{"formula": "C18H12BeN2O2S2", "sg": "Aea2", "xc": "r2SCAN+rVV10", "calculated minimum direct band gap [eV]": 2.51}
{"formula": "nepheline (KNa3Al4Si4O16)", "xc": "HSE06", "calculated minimum direct band gap [eV]": 6.47, "calculated Eg (with SOC) [eV]": 6.46}
{"formula": "SnS2O6F2", "sg": "P2_1/c", "xc": "HSE06", "calculated minimum direct band gap [eV]": 5.80, "calculated Eg (with SOC) [eV]": 5.57, "calculated lowest direct bandgap including spin-orbit interaction [eV]": 5.72}
{"formula": "CsTl2CaCl5", "sg": "Immm", "xc": "HSE06", "calculated minimum direct band gap [eV]": 4.98, "calculated Eg (with SOC) [eV]": 4.64, "calculated lowest direct bandgap including spin-orbit interaction [eV]": 4.64}
{"formula": "ordered Cd0.75Zn0.25O", "sg": "P-43m", "xc": "HSE06", "calculated minimum direct band gap [eV]": 1.21, "calculated Eg (with SOC) [eV]": 1.20, "calculated lowest direct bandgap including spin-orbit interaction [eV]": 1.20, "lab value": "Cd0.75Zn0.25O (alloy, Fm-3m): optical gap 2.8 eV"}
{"formula": "KGaCl4", "sg": "Pnna", "xc": "HSE06", "calculated minimum direct band gap [eV]": 5.95, "calculated Eg (with SOC) [eV]": 5.95}
{"formula": "Hg4SiS6", "sg": "Cc", "xc": "HSE06", "calculated minimum direct band gap [eV]": 1.30, "calculated Eg (with SOC) [eV]": 1.27, "calculated lowest direct bandgap including spin-orbit interaction [eV]": 1.29}
{"formula": "CuNpCl5", "sg": "C2/c", "xc": "r2SCAN+rVV10", "calculated minimum direct band gap [eV]": 0.64, "calculated Eg (with SOC) [eV]": 0.59}
{"formula": "Ca2BiSbO6", "sg": "R-3", "xc": "HSE06", "calculated minimum direct band gap [eV]": 4.23, "calculated Eg (with SOC) [eV]": 3.40, "calculated lowest direct bandgap including spin-orbit interaction [eV]": 3.87}
{"formula": "NbF5", "sg": "Pmc2_1", "xc": "r2SCAN+rVV10", "calculated minimum direct band gap [eV]": 5.70}
{"formula": "C8H10N4Se2", "sg": "C2/c", "xc": "HSE06", "calculated minimum direct band gap [eV]": 2.97, "calculated Eg (with SOC) [eV]": 2.97}
{"formula": "Ca2YPaN4", "sg": "P2/m", "xc": "r2SCAN", "calculated minimum direct band gap [eV]": 1.72, "calculated Eg (with SOC) [eV]": 1.46}